| crystal | symmetry | system | method | theoretical band gap [eV] | observed |
|---|---|---|---|---|---|
| cubic K<sub>2</sub>O<sub>6</sub>TaV | No. 225 | on the lattice of K2TaNbO6 | hybrid DFT (HSE06) | 1.67 | - |
| β-HNaO<sub>4</sub>S | - | +2.4% shear strain between [100] and [010] | SCAN | 6.43 | - |
| orthorhombic O<sub>3</sub>SiZn | No. 72 | -1.5% biaxial strain in the (001) plane | DFT-PBE | 3.42 | - |
| alpha-Zn3P2 | P42/nmc | +2% biaxial strain in the (001) plane | HSE06@PBE | 0.55 | unstrained Zn3P2 (P42/nmc): band gap 1.5 eV (300 K, direct) |
| YSc4N5 | Immm | -3% biaxial strain in the (100) plane, other dimensions held | DFT-PBE | 0.00 | - |
| tetragonal Bi<sub>2</sub>ClO<sub>4</sub>Y | No. 123 | +2.25% uniaxial strain along [001], other dimensions held | HSE06@PBE | 2.53 | Bi2ClO4Y (P4/mmm): optical gap 2.5 eV (from a Tauc plot that assumes an indirect gap, at an unstated temperature, by diffuse reflectance, on a powder) |
| trigonal ordered Ge<sub>0.5</sub>Si<sub>0.5</sub>N | No. 156 | - | WC | 1.40 | - |
| monoclinic ordered Mg<sub>0.375</sub>Zn<sub>0.625</sub>S | No. 6 | - | DFT-PBEsol | 2.48 | - |
| monoclinic CoI<sub>4</sub>Ni | No. 12 | - | vdW-DF-C09 | 0.00 | - |
| tetragonal Ba<sub>6</sub>O<sub>2</sub>SnZr | No. 123 | +3% uniaxial strain along [001], other dimensions held | DFT (r2SCAN) | 0.00 | - |
| tetragonal AuLaSb<sub>2</sub> | No. 129 | - | DFT-PBE | 0.00 | band gap 0 eV (a metal, no gap) |
| rhombohedral AlGa<sub>2</sub>ScSe<sub>6</sub> | No. 146 | - | DFT (LDA) | 0.62 | - |
| tetragonal GeN<sub>8</sub>Si<sub>4</sub>Zr | No. 82 | -1.6% biaxial strain in the (001) plane | mBJ | 3.68 | - |
| orthorhombic ordered PdGe<sub>0.5</sub>Si<sub>0.5</sub> | No. 31 | -0.75% uniaxial strain along [001] | DFT-PBE | 0.00 | - |
| monoclinic AuBi<sub>2</sub>Mg<sub>4</sub>Sb<sub>3</sub> | No. 6 | +2.4% uniaxial strain along [100], other dimensions held | DFT (LDA) | 0.00 | - |
| trigonal ordered Hg<sub>0.5</sub>Mg<sub>0.5</sub>Se | No. 156 | - | PBE0 | 1.22 | - |
| cinnabar HgTe | - | at 1 GPa | DFT (r2SCAN) | 0.68 | HgTe (F-43m) at ambient pressure: band gap 0.0 eV (300 K) |
| trigonal Cl<sub>6</sub>Cs<sub>2</sub>CuSc | No. 164 | -0.5% biaxial strain in the (11-20) plane | DFT-PBE | 1.60 | - |
| ZrTi3Si3Ge | Pm | +3.6% biaxial strain in the (001) plane | DFT (LDA) | 0.00 | - |
| CuPt-ordered In<sub>0.5</sub>Ga<sub>0.5</sub>P | - | +1.5% biaxial strain in the (0001) plane, other dimensions held | DFT-PBE | 0.41 | unstrained In0.5Ga0.5P (CuPt-ordered, R3m): band gap 1.8 eV (298 K, spontaneously ordered sample, approximate value) |
| 3R-InSe | - | +0.8% uniaxial strain along [11-20] | HSE06+D3(BJ)-ATM | 0.95 | unstrained InSe (rhombohedral, R3m): band gap 1.32 eV (indirect) |
| KLuS2 | R-3m | +3% biaxial strain in the (10-10) plane | DFT-PBEsol | 2.05 | KLuS2 (R-3m): optical gap 4.03 eV (at room temperature, by photoluminescence excitation, on Eu-doped single-crystalline platelets) |
| WMoS4 | P-6m2 | - | rev-vdW-DF2 | 0.88 | WMoS4 (alloy, P63/mmc): band gap 1.4 eV (photoluminescence at ambient conditions) |
| tetragonal Al<sub>6</sub>CoRhRu<sub>4</sub> | No. 99 | +2.25% biaxial strain in the (001) plane | DFT (r2SCAN) | 0.00 | - |